Crystal & Space group & Case & Theory & Remark & Result & observed \\
\hline
tetragonal Sr$_3$ZrTi$_2$O$_9$ & P4/mmm & +2% biaxial strain in the (110) plane, other dimensions held & DFT (r2SCAN) & - & calculated minimum direct band gap 2.442 eV & - \\
tetragonal Ba$_2$PbSnO$_6$ & P4/mmm & - & DFT-PBEsol & doubtful & electronic DOS in a window of about ±0.2 eV centered on the Fermi energy 0.054 states/eV per atom & - \\
monoclinic RuO$_4$ & C2/c & +1.6% uniaxial strain along [001] & r2SCAN+D3(BJ) & - & E(ε) − E(0) 0.090 meV per atom; uniaxial tensile stress (negative in compression) 0.383 GPa & - \\
tetragonal NbO$_2$ & I4$_1$/amd & +1.5% biaxial strain in the (001) plane & WC & - & electronic DOS in a window of about ±0.2 eV centered on the Fermi energy 0.276 states/eV per atom & - \\
cubic Li$_2$AuGe & F$\bar{4}$3m & - & WC & - & electronic DOS in a window of about ±0.2 eV centered on the Fermi energy 0.266 states/eV per atom; mean carrier speed at the Fermi energy 9.467 10⁵ m/s & - \\
cubic SiSn & Fm$\bar{3}$m & -0.75% biaxial strain in the (001) plane & MACE-MPA-0 (machine-learned potential) & - & minimum optical phonon frequency ω$_{min}$ at the Γ point (imaginary modes negative) 164.8 cm-1 & - \\
rhombohedral CdHgTe$_2$ & R3m & - & DFT-PBEsol & - & a 4.594 Å; c-axis length 22.45 Å; theoretical density 6.898 g/cm3; avg. NN distance r$_{NN}$ 2.808 Å & - \\
tetragonal HfZrN$_2$ & P4/mmm & P4/mmm order with 67% unlike pairs & DFT-PBEsol & - & theoretical density 10.69 g/cm3; avg. NN distance r$_{NN}$ 2.259 Å & - \\
hexagonal Ti$_2$P & P$\bar{6}$2m & - & DFT-PBE & - & electronic DOS in a window of about ±0.2 eV centered on the Fermi energy 0.851 states/eV per atom & - \\
ThSbTe & P4/nmm & - & DFT-PBEsol & - & bulk modulus K 78 GPa & - \\
tetragonal Ga$_5$PAs$_4$ & I$\bar{4}$m2 & - & LAK & - & direction-averaged hole mass m$_h$ (harmonic mean) 0.154 mₑ & - \\
tetragonal HfGeO$_4$ & P$\bar{4}$m2 & - & GW (G0W0 from PBE) & - & calculated minimum direct band gap 2.384 eV & - \\
orthorhombic Hg$_3$Sb & Pmmm & - & DFT-PBEsol & - & cell volume per atom 24.4 A^3/atom & - \\
rock-salt AgCl & - & +0.5% biaxial strain in the (001) plane & DFT (LDA) & - & static k value 11.6 & unstrained AgCl (Fm-3m): static permittivity 11.2 (293 K, at 10 kHz) \\
zinc-blende SnS & - & - & PET-MAD-S 1.6 (machine-learned potential) & - & cell volume per atom 33.9 A^3/atom & SnS (Pnma): volume 24.31 Å³/atom (diffraction) \\
cubic antiperovskite Na$_3$OI & - & +2.4% biaxial strain in the (001) plane & DFT (r2SCAN) & - & calculated bandgap 2.40 eV & - \\